PBE+D3 gives Si₂As₂O (space group Cmc2₁, #36) an E_f of -0.7 eV/atom.
MACE-MPA-0 (machine-learned potential) predicts that Hf3ZrN4 (space group Imm2) has a volume of 12 Å³/atom.
LDA gives a (100)-oriented surface of MoP₂ (space group C2/m, #12) (14.9 Å film) an average DOS within approximately ±0.2 eV of the Fermi level of 0.340 states/eV per atom.
PBE+D3(BJ) predicts that the neutral point defect V_As (next to 1 Ga and 3 In) in InGa₂Al₂As₅ (space group Cm, #8) (30-atom cell) (remark: doubtful) has a net spin magnetic moment per cell of 0.002 μ_B and a largest single-site spin moment (m_max) of 0.000 μ_B.
TPSS gives a (100)-oriented surface of SnSiO₄ (space group Pmn2₁, #31) (7.4 Å film) a computed smallest valence-to-conduction band gap at the same k-point of 0.755 eV.
LDA gives the neutral point defect V_S in Ti₂SSe₃ (space group P3m1, #156) (24-atom cell, from the pure elements) an energy of formation of 3.4 eV.
PBE+D3(BJ) predicts that a two-dimensional structure of 2H-TaS₂ (2 layers) has a mean nearest-neighbour distance of 2.469 Å, a height difference Δz between the highest and lowest atoms of 9.171 Å and an average interlayer distance d of 6.032 Å.
PBEsol predicts that a (001)-oriented surface of rock-salt TiC (12.9 Å film) has a work function Φ of 4.6 eV. In the lab, the (001) surface of TiC (Fm-3m) shows a work function of 3.8 eV ((001) face, experiment quoted from Oshima et al.).
PBE predicts that the neutral point defect V_Al (site 1 of 3) in Pt₄CuAl₁₀ (space group I4/mmm, #139) (30-atom cell) has an average DOS within approximately ±0.4 eV of the Fermi level of 0.395 states/eV per atom.
TPSS predicts that a (001)-oriented surface of FeSi-type RuGe (7.3 Å film) has a computed bandgap of 0.0 eV. Measurements on bulk RuGe (B20 cubic, P213) find a band gap of 0.15 eV (ceramic, electrical resistivity).
LDA gives the (11-20) surface of Cd2SeTe (space group P3m1) (11.0 Å film) an E_surf of 0.3 J/m2.
PBEsol predicts that Ba₄Mg₂P₃Cl₃ (space group C2/m, #12) has an a-axis lattice constant of 18.41 Å, a unit-cell parameter b of 4.396 Å, a c of 9.544 Å, a calculated density of 3.539 g/cm³, a mean nearest-neighbour distance of 2.763 Å and a conventional unit cell angle β of 104.5 deg.